Computed values

GFN1-xTB (tight binding) predicts that orthorhombic W3VS8 (Pmm2) (remark: doubtful: it relaxed to a cell whose proportions differ from the given one's by over 8%) has a density of states within about 0.4 eV of the Fermi level of 0.382 states/eV per atom.
DFT-PBEsol gives trigonal ordered Sc0.25Al0.75N (P3m1) a volume of 11.4 Å³ per atom.
r2SCAN+D3(BJ) gives the neutral F self-interstitial in rutile ZnF2 (P4_2/mnm) (F-rich case, periodic cell with 24 atoms) (remark: doubtful: it includes the strain energy of another functional's geometry) a formation energy of 1.10 eV.
DFT-PBEsol gives rhombohedral ordered Ge0.5Si0.5C (R3m) a volume of 11.6 Å³ per atom.
PET-OMAD-S (machine-learned potential) predicts that cubic SrCa4La3 (Im-3m) has a bulk modulus of 22 GPa.
Experiment gives undoped ZnAs (Pbca) a band gap of 0.9 eV (diffuse reflectance). TPSS gives Ga incorporated on the Zn sublattice in orthorhombic ZnAs (Pbca) (x_Ga = 6.25%) a calculated widest gap near the Fermi level of 0.277 eV and a calculated gap between filled and empty levels of 0.000 eV.
r2SCAN+rVV10 gives a (001) film of ThSb (about 13 Å thick, with Bi for the outermost Sb) a work function of 3.84 eV.
DFT-PBE predicts that O incorporated on the N sublattice (site 4 of 4) in trigonal ordered Ga2.5Al0.5N2P (P3m1) (x_O = 8.33%) has a lattice constant a of 3.439 Å, a lattice constant c of 17.02 Å, a mean distance from the doped site to its 4 nearest neighbours of 2.127 Å and a change in volume per atom of 1.366 %.